Calculated properties

We ran r2SCAN+rVV10 on a neutral Fe-on-Te antisite defect (Fe_{Te}) in beta-FeTe (32-atom supercell) and found that its density of states within about 0.4 eV of the Fermi level is 0.675 states/eV per atom, its spin polarisation near the Fermi level is -6.86 %, its net spin moment of the cell is 44.82 μB and its largest spin moment on one atom is 3.244 μB. When an isolated sheet of InSbTe3 (space group R3m, rhombohedral) (thickness of 2 layers) is calculated with PBE+D3(BJ) (remark: doubtful), the density of states within about 0.2 eV of the Fermi level is 0.120 states/eV per atom. We ran MACE-MPA-0+D3(BJ) (machine-learned potential) on an isolated sheet of gamma-GaSe (space group R3m, rhombohedral) (thickness of 3 layers) and found that its cleavage energy is 0.3 J/m2. We ran PET-OMat-S (machine-learned potential) on the (11-20) face of FePtSi4 (space group R-3m, rhombohedral) (t_film = 5.7 Å) and found that its surface energy is 1.4 J/m2. We ran DFT (PBEsol) on the (100) face of Cu2LaSi2 (space group I4/mmm, tetragonal) (t_film = 6.2 Å) and found that its density of states within about 0.2 eV of the Fermi level is 0.610 states/eV per atom. We ran MACE-MPA-0 (machine-learned potential) on the (110) face of B2 AuMg (space group Pm-3m, cubic) (t_film = 11.5 Å) and found that its surface energy is 0.7 J/m2. When Cs3BrI2 (space group Cmmm) is calculated with DFT (PBE), the mean electron effective mass is 0.30 m_e. When a sheet of ZrSnS4 (space group P2/m) (2 layers) is calculated with DFT-LDA, the cleavage energy is 0.3 J/m2. We ran DFT (PBE) on a neutral K vacancy in KMgAs (space group Pmmn) (under -3% of biaxial strain in the (100) plane (on the ordered crystal's own axes), 24-atom cell) (remark: doubtful: the moment doesn't fit the electron count, so bands are partly filled on this k-mesh) and found that its net spin moment of the cell is 0.772 μB and its largest spin moment on one atom is 0.045 μB. As measured, Gd2O3 (Ia-3) has an electron affinity of 2.5 eV. We ran DFT (PBEsol) on the (0001) face of A-Gd2O3 (t_film = 17.5 Å) and found that its electron affinity is 2.9 eV. When the (010) face of Sb2SeSn2Te4 (space group Cm, monoclinic) (t_film = 6.1 Å) is calculated with DFT (r2SCAN) (remark: doubtful: it includes the strain energy of another functional's geometry), the surface energy is 0.1 J/m2. When a thin (010)-oriented layer of InN3ScY (~7 Å thick, indexed on the ordered crystal's axes, outermost Y replaced by Lu) is calculated with RPBE, the calculated band gap is 1.2 eV. In experiments on S2W (R3m), the ionisation energy is 5.74 eV (film, 1 layer). When an isolated sheet of 3R-S2W (thickness of 3 layers) is calculated with LDA+SOC (remark: doubtful), the ionization energy is 5.3 eV. We ran rev-vdW-DF2 on Cl4Hf (space group P2/c, monoclinic) and found that its calculated band gap is 3.9 eV. We ran DFT (PBEsol) on Cl5Cs2FSi (space group I4mm, tetragonal) and found that its formation energy is -1.9 eV/atom. When the neutral O vacancy (V_{O}) (next to 1 Hf, 3 O and 2 Ti) in ordered Hf0.5Zr0.25Ti0.25O2 (space group Pm, monoclinic) (24-atom supercell, elemental reference states) is calculated with RPBE (remark: doubtful: it includes the strain energy of another functional's geometry), the formation energy is 4.5 eV.